DFT results

We ran r²SCAN on Pt2MgGa (#123) and found that its elastic stiffness constant C33 is 213.6 GPa, its elastic stiffness constant C44 is 72.54 GPa, its ν_VRH is 0.337, its v_L (polycrystal) is 4.234 km s⁻¹, its isotropic aggregate V_S is 2.098 km s⁻¹ and its Θ_D (elastic) is 283.4 K.
We ran HSEsol on Pt2Cu3Ni3 (#69) (remark: doubtful) and found that its volume is 12 Å³ per atom.
When Ag4AuSn (#5) (-3.6% uniaxial strain along [001], other dimensions held) is calculated with DFT-LDA, the density of states within about 0.2 eV of the Fermi energy is 0.256 states/eV per atom and the σ_uniaxial (tensile > 0) is -7.842 GPa.
When Zr3Pt2RhZn3 (#189) is calculated with r²SCAN+SOC, the volume is 17 Å³ per atom.
We ran TM on MgIrP (#187) (remark: doubtful) and found that its average v_F is 5.705 10⁵ m/s.
When Sr2Zn2In2Al3Ga (C2) is calculated with PET-OMat-S (machine-learned potential), the lowest q = 0 optical phonon frequency ν_opt (minus sign if imaginary) is 58.83 cm^-1.
When HfTi2InB (#123) is calculated with PBEsol+DMFT, the maximum long-time d-shell magnetic moment in the paramagnetic phase is 0.201 Bohr magnetons, the maximum instantaneous local moment of a d shell is 1.604 Bohr magnetons and the mass enhancement factor is 1.193.
When YCr2SiP (I4mm) is calculated with GGA-PBEsol (remark: not the ground state), the density of states within about 0.2 eV of the Fermi energy is 0.826 states/eV per atom, the electron spin polarization in an energy window around E_F is 40.36 %, the Hill shear modulus is 71.58 GPa, the Young's modulus E in the Hill approximation is 185.6 GPa, the elastic stiffness constant C11 is 205.9 GPa and the elastic stiffness constant C12 is 130.0 GPa.
We ran GGA-PBEsol on GaAlB2N4 (Pm) (-1.5% biaxial strain in the (010) plane) and found that its E_strain is 8.006 meV atom⁻¹ and its average in-plane stress (tensile positive) is -10.48 GPa.
We ran r²SCAN on Pb4ZnS2Te3 (#160) and found that its directionally averaged hole effective mass (harmonic mean) is 1.109 m₀.
When CsIrSe2 (#164) is calculated with r²SCAN, the calculated E_g (direct) is 1.505 eV.
When Ca2AgIn (#123) is calculated with rev-vdW-DF2 (remark: doubtful: it includes the strain energy of another functional's geometry), the enthalpy of formation is -0.4 eV per atom.
When MgTa2Zr (#99) is calculated with PET-MAD-S 1.6 (machine-learned potential), the enthalpy of formation is 0.2 eV per atom.
When MgZn2O3 (#119) (at 15 GPa) is calculated with HSE, the calculated electronic band gap is 3.4 eV. As measured, MgZn2O3 (alloy, P63mc) has a band gap of 3.99 eV (film, optical transmission).
When LaTiPt2Ge2 (#164) (on the lattice of LaScPt2Ge2) is calculated with GGA-PBEsol, the ρ_ph(300 K) in the ab plane is 60.86 μΩ cm, the 300 K lattice-scattering resistivity along c is 52.43 μΩ cm, the EPC constant λ is 0.458 and the 300 K electron mean free path is 3.863 nm.
When Ti2NbMg (P4/mmm) (on the lattice of Ti2NbIn) is calculated with optB88-vdW, the density of states within about 0.2 eV of the Fermi energy is 1.274 states/eV per atom and the average v_F is 2.671 10⁵ m/s.